First-principles data

GGA-PBEsol predicts that hexagonal Mn3LaSi2 (P6/mmm, No. 191) (magnetic ordering: ferromagnetic) has a theoretical band-gap energy of 0.0 eV.
HSE06@PBE predicts that trigonal W2Se3Te (P3m1, No. 156) has a theoretical band-gap energy of 1.3 eV.
GGA-PBEsol predicts that Li2MgPb (P63/mmc) (+2.4% biaxial strain in the (10-10) plane) has a theoretical band-gap energy of 0.0 eV.
HSE06 hybrid DFT predicts that orthorhombic Ti3ZrO8 (C222, No. 21) (+3% biaxial strain parallel to (010), zero out-of-plane strain) has a theoretical band-gap energy of 3.5 eV.
LDA (VWN) predicts that orthorhombic NiFeB (Ima2, No. 46) (biaxial ε_∥ = +2.4%, (001) plane) has a theoretical band-gap energy of 0.0 eV.
GW (G0W0@PBE) gives tetragonal ZnMgO2 (P4/mmm, No. 123) (biaxial ε_∥ = -2.25%, (100) plane) a theoretical band-gap energy of 3.2 eV. Experimentally, Mg0.5Zn0.5O (alloy) has a band gap of 4.5 eV (film).
r2SCAN meta-GGA predicts that trigonal SiGe3 (P3m1, No. 156) (biaxial ε_∥ = -0.75%, (0001) plane) has a theoretical band-gap energy of 0.5 eV.
HSE06@PBE predicts that monoclinic Pb2SiN2Cl2 (C2/m, No. 12) (under 2 GPa) has a theoretical band-gap energy of 3.4 eV.
PBE0@PBE predicts that Bi3SbSeTe5 (Pm) (-2.4% uniaxial strain along [100], other dimensions held) has a theoretical band-gap energy of 0.9 eV.
HSE06 hybrid DFT gives a sheet of VBr3 (+1.5% biaxial strain in its plane) a theoretical band-gap energy of 2.3 eV.
optB86b-vdW predicts that monoclinic Ta3Ge4Si2 (C2, No. 5) has a theoretical band-gap energy of 0.0 eV.
HSE06 hybrid DFT predicts that orthorhombic Pb2MgS2Se (Imm2, No. 44) (biaxial ε_∥ = +0.5%, (100) plane) has a theoretical band-gap energy of 1.2 eV.
HSE06@PBE predicts that monoclinic SnGe2Si3N8 (Pm, No. 6) has a theoretical band-gap energy of 3.7 eV.
HSE06@PBE predicts that pyrochlore lead pyrotantalate has a theoretical band-gap energy of 3.0 eV.
GW (G0W0@PBEsol) predicts that Pb2SSe (R-3m) (+1.5% biaxial strain in the (0001) plane) has a theoretical band-gap energy of 0.7 eV. Measurements on unstrained PbS0.5Se0.5 (alloy, Fm-3m) find a band gap of 0.33 eV (300 K).
r²SCAN+rVV10 predicts that SiGe (Imm2) has a theoretical band-gap energy of 0.7 eV. Experimentally, Si0.5Ge0.5 (alloy, amorphous) has an optical gap of 1.43 eV (film, hydrogenated a-Si,Ge:H, about 50 at.% Ge, magnetron sputtered, Tauc plot).
r2SCAN meta-GGA predicts that trigonal AlGaAs2 (P3m1, No. 156) (biaxial ε_∥ = +2.4%, (0001) plane) has a theoretical band-gap energy of 1.1 eV.
GGA-PBE predicts that a 2D sheet of SnTiF8 (+2% equibiaxial in-plane strain) has a theoretical band-gap energy of 4.0 eV.
r2SCAN meta-GGA predicts that rhombohedral Zn3Mg2S5 (R3m, No. 160) has a theoretical band-gap energy of 3.0 eV.
WC predicts that orthorhombic NbTa2Si6 (C222, No. 21) (+2% biaxial strain parallel to (001), zero out-of-plane strain) has a theoretical band-gap energy of 0.0 eV.
DFT-LDA gives hexagonal Ni3Mo2P (P6_3/mmc, No. 194) (biaxial ε_∥ = -2.25%, (10-10) plane) a theoretical band-gap energy of 0.0 eV.
vdW-DF predicts that orthorhombic Ni3CoSi8 (Cmmm, No. 65) ([001] axis strained uniaxially by +1.5%) has a theoretical band-gap energy of 0.0 eV.
RPBE predicts that TaNbS5 (Amm2) has a theoretical band-gap energy of 0.0 eV.
PBE+D3(BJ) predicts that trigonal GaIn2P2Sb (P3m1, No. 156) (strained +1.5% in shear between [0001] and [11-20]) has a theoretical band-gap energy of 0.0 eV.